First-principles data

Within r2SCAN, SrY2S4 (#62) is found to have a cell volume per atom of 24.6 Å³/atom.
Within r2SCAN, Cu2InGaO4 (#164) is found to have a cell volume per atom of 12.3 Å³/atom.
Ba6Bi3O (Cmc21) was studied in r²SCAN+rVV10, where its cell volume per atom equals 45.4 Å³/atom.
GeVO4 (#109) was studied in r²SCAN+U, where its cell volume per atom equals 9.6 Å³/atom.
Within r2SCAN, Lu2CoGe6 (#12) is found to have a cell volume per atom of 18.2 Å³/atom.
Within HSEsol, PbTi2O6 (#12) is found to have a cell volume per atom of 11.6 Å³/atom.
Within r2SCAN, Ta3N (#182) is found to have a cell volume per atom of 14.7 Å³/atom.
Within HSE06, CdAlSbTe (#160) is found to have a cell volume per atom of 32.1 Å³/atom.
Within r²SCAN+rVV10, Hg3SiS2F6 (#164) is found to have a cell volume per atom of 17.0 Å³/atom.
Within r²SCAN+rVV10, Co3Te8 (#148) is found to have a cell volume per atom of 23.0 Å³/atom.
ZrSnSe4 (#164) was studied in HSE06, where its cell volume per atom equals 28.7 Å³/atom.
In experiments on Sb2Se3 (Pnma), the volume is 26.92 Å³/atom (diffraction). orthorhombic Sb2Se3 (Pnma) was studied in r²SCAN+rVV10, where its cell volume per atom equals 27.8 Å³/atom.
Ni3Pd4 (#12) was studied in r2SCAN, where its cell volume per atom equals 13.3 Å³/atom.
Within r2SCAN, TiTcB2 (Pnma) is found to have a cell volume per atom of 10.6 Å³/atom.
Sc2Fe3Ir (#194) was studied in r2SCAN, where its cell volume per atom equals 15.2 Å³/atom.
Gd4Co3Ga16 (#123) was studied in r2SCAN, where its cell volume per atom equals 17.3 Å³/atom.
Within r2SCAN, Ru8Ir (I4/mmm) is found to have a cell volume per atom of 14.2 Å³/atom.
Within r²SCAN+rVV10, CuGaSeS (#9) is found to have a cell volume per atom of 19.9 Å³/atom.
Measurements on TmCd2 (P-3m1) find a volume of 23.46 Å³/atom (diffraction). TmCd2 (#191) was studied in r2SCAN, where its cell volume per atom equals 23.4 Å³/atom.
wurtzite GeC (#186) was studied in r²SCAN+rVV10, where its cell volume per atom equals 11.8 Å³/atom.
Within r2SCAN, MoCu4Si3 (#123) is found to have a cell volume per atom of 13.2 Å³/atom.
Within PBE0, MgHfO3 (#148) is found to have a cell volume per atom of 11.5 Å³/atom.
C15 GdRh2 was studied in r2SCAN, where its cell volume per atom equals 17.7 Å³/atom.
K3Nb(O2)4 (#121) was studied in r2SCAN, where its cell volume per atom equals 15.0 Å³/atom.
Within r2SCAN, MgZrAl2 (#123) is found to have a cell volume per atom of 18.3 Å³/atom.
Within r2SCAN, Hf4BN2 (#63) is found to have a cell volume per atom of 13.6 Å³/atom.
Within r2SCAN, NbCu2 (P6/mmm) is found to have a cell volume per atom of 13.5 Å³/atom.
Within r²SCAN+U+rVV10, SnTe5 (#10) is found to have a cell volume per atom of 32.2 Å³/atom.
Within r2SCAN, LuCuGe (#187) is found to have a cell volume per atom of 17.9 Å³/atom.
Within r2SCAN, PdAs3 (#204) is found to have a cell volume per atom of 20.5 Å³/atom.
Hf2N2S (#71) was studied in r2SCAN, where its cell volume per atom equals 16.6 Å³/atom.
Ag3SnAs7 (#11) was studied in r2SCAN, where its cell volume per atom equals 23.4 Å³/atom.